DFT results

Q: What does GW (G0W0@PBE) give for α-quartz silicon dioxide (space group P3₁21)?
A: The calculated direct band gap is 9.068 eV.
In the lab, SiO2 (P42/mnm) shows an optical gap of 8.75 eV (single crystal, 290 K, optical absorption threshold).

Task: estimate the PET-MAD-S 1.6 (machine-learned potential) result for ordered InTe₀.₅S₀.₅ (space group Fmmm) (-2% biaxial strain in the (100) plane).
Answer: cell volume per atom 29.1 Å^3/atom

Task: estimate the GGA-PBE result for Cu3 Fe1 (space group P4/mmm) (+2.4% biaxial strain in the (001) plane).
Answer: total magnetic moment per atom 0.00 μB/atom

Q: What does PET-MAD-S 1.6+D3(BJ) (machine-learned potential) give for In6BAs7 (space group R3m)?
A: The wavenumber of the lowest-lying optical phonon at the Brillouin zone centre (negative if imaginary) is 25.45 cm-1.

Q: What does r²SCAN give for AlBN2 (space group P3m1)?
A: The calculated band-gap energy is 4.57 eV.

Task: estimate the PET-OMAD-S (machine-learned potential) result for rhombohedral potassium niobium oxide (space group R3m) (-0.8% uniaxial strain along [11-20]).
Answer: wavenumber of the lowest-lying optical phonon at the Brillouin zone centre (negative if imaginary) 162.8 cm-1

Task: estimate the vdW-DF-C09 result for Ir5 La1 (space group P6/mmm).
Answer: cell volume per atom 17.5 Å^3/atom
Experimentally, Ir5 La1 (P6/mmm) has a volume of 17.63 Å³/atom (diffraction).

Task: estimate the HSE06@PBE result for GeF2 (space group P212121) (+4.5% uniaxial strain along [001], other dimensions held).
Answer: calculated band-gap energy 5.17 eV